{"formula": "FePt2Ni9", "sg": "P4/mmm", "case": "+2% uniaxial strain along [001]", "xc": "PET-OMat-S (machine-learned potential)", "cell volume per atom [Å^3/atom]": 11.8}
{"formula": "Ba2HgH6", "sg": "I4/mmm", "xc": "PET-OMAD-S (machine-learned potential)", "remark": "without LO-TO splitting", "highest phonon wavenumber at q = 0 (without LO–TO splitting) [cm-1]": 1395}
{"formula": "MoN", "sg": "P63/mmc", "case": "+0.8% uniaxial strain along [0001]", "xc": "MACE-MPA-0 (machine-learned potential)", "cell volume per atom [Å^3/atom]": 10.0, "measured": "unstrained MoN (P63mc): volume = 10.01 Å³/atom (diffraction)"}
{"formula": "L12-ordered Pt3Ni", "xc": "DFT (PBE)", "remark": "not the ground state", "lattice constant a [Å]": 3.876, "crystal density [g/cm3]": 18.36, "mean distance to the closest neighbouring atom [Å]": 2.741}